Ag₂CdSiSTe₃ in Cm, ordering with Cm symmetry, 50% of pairs unlike; DFT-HSE06; V/N: 29 Å3/atom
CsCl-type CaTe, P = 1 GPa; DFT-PBEsol; V/N: 28 Å3/atom [measured: CaTe (Fm-3m) at ambient pressure: volume = 31.93 Å³/atom (diffraction)]
Sc₆CoNi in Pmmm, under uniaxial strain of +1.2% in the [010] direction; DFT-PBEsol; V/N: 20 Å3/atom
Cu4Hg2SiGeS4Se4 in P1, -2.4% biaxial strain in the (010) plane; DFT-PBEsol; V/N: 20 Å3/atom
RbScGaF₇ in Imma; DFT-r2SCAN; V/N: 13 Å3/atom
HfSnSe₄ in P1̄; r²SCAN+D3(BJ); V/N: 26 Å3/atom
CrMoRu₆ in P6̄m2, under uniaxial strain of +3% in the [112̄0] direction; MACE-MPA-0 (machine-learned potential); V/N: 14 Å3/atom
Al4NP2Sb in Pm, Pm order with 46% unlike pairs; DFT-PBEsol; V/N: 19 Å3/atom
HfTi₂N₂ in Immm; DFT-r2SCAN; V/N: 12 Å3/atom
BiWN3 in R3c; DFT-r2SCAN; V/N: 13 Å3/atom
PdF₂ in Fm3̄m; PET-MAD-S 1.6 (machine-learned potential); V/N: 12 Å3/atom [measured: PdF2 (P42/mnm): volume = 13.64 Å³/atom (diffraction)]
Nb₂Zr₂Se₇Te in Pm; rev-vdW-DF2; V/N: 24 Å3/atom
O₂BrF in Cc, P = 2 GPa; vdW-DF-cx; V/N: 14 Å3/atom
HgCr2O4 in I41/amd, -1% biaxial strain in the (100) plane; PET-OMat-S (machine-learned potential); V/N: 12 Å3/atom [measured: unstrained HgCr2O4 (Fd-3m): volume = 11.53 Å³/atom (293 K, diffraction)]
ReWCr₁₀ in P1̄, biaxial ε_∥ = +1%, (001) plane; PET-OMat-S (machine-learned potential); V/N: 12 Å3/atom
UNi₄Al in F4̄3m; BEEF-vdW; V/N: 14 Å3/atom
B2 NiTi in Pm3̄m; DFT-r2SCAN; V/N: 13 Å3/atom [measured: NiTi (P21/m): volume = 13.68 Å³/atom (diffraction)]
Nb₂V₂Pt in Cm; DFT-r2SCAN; V/N: 15 Å3/atom
Ti₃Co₂NiSi₃ in Cm, biaxial ε_∥ = -0.75%, (001) plane; SevenNet-0 (machine-learned potential); V/N: 15 Å3/atom
BeHg₃S₄ in P4̄3m; HISS; V/N: 22 Å3/atom
In₃Al₂As₂Sb₃ in Cm, biaxial ε_∥ = -2%, (001) plane; DFT-PBEsol; V/N: 29 Å3/atom
epsilon-Ti2N in P42/mnm, -2.4% biaxial strain in the (100) plane; rVV10; V/N: 12 Å3/atom [measured: unstrained Ti2N (P42/mnm): volume = 12.37 Å³/atom (diffraction)]
Ge3Sn2S3Te2 in Cm; PET-OMAD-S (machine-learned potential); V/N: 24 Å3/atom
CoPdHf₃Si₄ in Cm; DFT-HSE06; V/N: 16 Å3/atom
Nb₂NiAl₃ in P6₃/mmc; SevenNet-l3i5 (machine-learned potential); V/N: 15 Å3/atom
Ca₂LaInS₄ in P2/m; DFT-PBEsol; V/N: 25 Å3/atom
ilmenite-type ZnTiO₃ in R3̄; PET-OMat-S (machine-learned potential); V/N: 11 Å3/atom
Cd₄SeTeS₂ in Amm2; DFT-PBEsol; V/N: 28 Å3/atom
HfAlGe in Cmcm, biaxial ε_∥ = +1.5%, (001) plane; DFT (LDA); V/N: 17 Å3/atom
ScIr₂Co in P4/mmm; DFT-PBEsol; V/N: 14 Å3/atom
C7H4NiO2S7 in C2/c, at 4 GPa; HSE06+D3(BJ); V/N: 12 Å3/atom [measured: C7H4NiO2S7 (C2/c) at ambient pressure: volume = 15.38 Å³/atom (diffraction)]
V₃Se₄ in P1̄, under uniaxial strain of -1.5% in the [001] direction; DFT-PBEsol; V/N: 17 Å3/atom [measured: unstrained V3Se4 (C2/m): volume = 18.24 Å³/atom (diffraction)]